At the DFT (LDA) level, fcc thorium (initial structure: I4/mmm) shows a volume of 29.9 Å³ per atom. When it is measured, the volume is 32.86 Å³/atom (diffraction).